rev-vdW-DF2 run on SrNbO₃ (C2/m), P-for-O substitution (PO) (4-fold site), 1/18 substitution (remark: doubtful: it includes the strain energy of another functional's geometry) finished: substitutional energy = 5.66 eV
PBEsol run on NaHg₂SI (P4/mmm) (remark: doubtful: it includes the strain energy of another functional's geometry) finished: mixing enthalpy with respect to Pm3̄m Na₃SI and Pm3̄m Hg₃SI = -60.48 meV atom⁻¹
HSEsol run on In₂AlP₂As (P3m1), (112̄0)-oriented surface, film thickness 8.2 Å finished: ionisation energy = 5.73 eV
PET-MAD-S 1.6 (machine-learned potential) run on InGaAlBSb₄ (Cm) finished: V/N = 27.5 Å^3/atom
r2SCAN+SOC run on Ag (Fm3̄m), (111)-oriented surface, film thickness 11.7 Å finished: surface energy γ = 0.91 J m⁻²; vs measured: Ag (Fm-3m): mean surface energy 1.14 J/m²
PBEsol run on ZrSiO4 (F-43m) finished: V/N = 23.4 Å^3/atom; vs measured: ZrSiO4 (I41/amd): volume 10.93 Å³/atom (diffraction)
PBE0@PBE run on ordered GaTe₀.₅Se₀.₅ (P3̄m1), sheet, 3L (remark: doubtful) finished: conduction band minimum below the vacuum level = 3.41 eV
r2SCAN run on LuOF (R-3m), (0001) surface, 18.6 Å film finished: surface energy γ = 1.20 J m⁻²
MACE-MPA-0 (machine-learned potential) run on L21 NbRu₂Al, (110)-oriented surface, film thickness 6.5 Å finished: surface energy γ = 2.34 J m⁻²
MACE-MPA-0 (machine-learned potential) run on C (Fd-3m), P substituting for C, 1 in 54 finished: substitutional energy = 3.83 eV
Stillinger-Weber (force field) run on ordered HgSe₀.₅Te₀.₅ (P3m1) finished: V/N = 30.8 Å^3/atom
mBJ run on Na₂CuF₄ (P2₁/c) finished: total magnetic moment per atom = 0.14 μ_B/atom
PBE run on V₃B₄ (Immm) finished: DOS near E_F (about ±0.2 eV) = 0.408 states/eV per atom
PET-MAD-S 1.6 (machine-learned potential) run on Al₆AsP₂Sb₃ (P31m) finished: modulus of rigidity (Hill average) = 32.99 GPa, modulus of elasticity (Hill average) = 84.04 GPa, largest normal-mode wavenumber at the simulation cell's Brillouin-zone center = 398.4 cm^-1, mixing enthalpy with respect to P3m1 Al₂AsSb and P3m1 Al₂PSb = -1.190 meV atom⁻¹
LDA run on Ag2TaNbO6 (R-3), (11-20) surface, 8.2 Å film finished: ionisation energy = 6.29 eV
PBE run on rutile TiO2 (P42/mnm), (001) surface, 7.3 Å film (remark: doubtful: it includes the strain energy of another functional's geometry) finished: surface energy γ = 1.60 J m⁻²; vs measured: TiO2 (rutile, P42/mnm): mean surface energy 2.2 J/m² (surface enthalpy)
r2SCAN+D3(BJ) run on In2Ga4Se3S3 (Cm) finished: average layer-to-layer distance = 8.065 Å
PBEsol run on Y4Pt4Sn3Ge (P-43m) finished: E_form = -1.01 eV atom⁻¹
PBE run on ordered Ta₀.₅Nb₀.₅Al₃ (C2/m), (010)-oriented surface, film thickness 3.8 Å finished: DOS near E_F (about ±0.2 eV) = 0.986 states/eV per atom
PBEsol run on CaCl2-type CaBr2 (Pnnm), (001) surface, 4.3 Å film finished: conduction band minimum below the vacuum level = 2.59 eV
LAK run on MgV₂O₆ (C2/m), (010)-oriented surface, film thickness 6.9 Å finished: conduction band minimum below the vacuum level = 4.73 eV
r2SCAN+rVV10 run on Ni2Cu3 (C2/m), (001) surface, 8.0 Å film (remark: doubtful) finished: DOS near E_F (about ±0.2 eV) = 0.952 states/eV per atom
LDA run on Co₂GaAl₂ (P3m1), Zn-for-Al substitution (ZnAl) (6-fold site), 1/12 substitution (remark: doubtful: it includes the strain energy of another functional's geometry) finished: substitutional energy = 0.99 eV
PBE+D3(BJ) run on zinc-blende GaSb (F-43m) finished: V/N = 29.4 Å^3/atom
PBEsol run on Cd₂SnS₂Se (I4mm) (remark: doubtful) finished: DOS near E_F (about ±0.4 eV) = 0.152 states/eV per atom
PBE run on InGaPAs (R3m) finished: V/N = 25.1 Å^3/atom
LDA run on Mg₂PCl (P6̄m2) finished: electron effective mass = 0.26 m_0
PET-OMAD-S+D3(BJ) (machine-learned potential) run on Ca3Ag3Sb2As (P-62m) finished: bulk elastic modulus = 67 GPa
PBE run on ordered Hf₀.₂₅Ti₀.₇₅N (C2/m), (010)-oriented surface, film thickness 6.1 Å finished: avg. NN distance r_NN = 2.023 Å, vertical distance between the film's topmost and bottommost nuclei = 4.587 Å, shortest interatomic distance d_min = 1.960 Å
PBEsol run on ScInF₆ (R3̄), (101̄0)-oriented surface, film thickness 8.1 Å (remark: doubtful: the cells may differ in a second way, such as a distortion that only some of them made, so their differences needn't come from the stated change) finished: conduction band minimum below the vacuum level = 5.22 eV
PET-OMat-S (machine-learned potential) run on AuTeI (P2₁/c), (001)-oriented surface, film thickness 7.1 Å finished: surface energy γ = 0.04 J m⁻²
WC run on HgTe (P3221), (10-10) surface, 5.5 Å film finished: ionisation energy = 4.04 eV; vs measured: HgTe (F-43m): ionisation energy 5.5 eV (photoelectric threshold)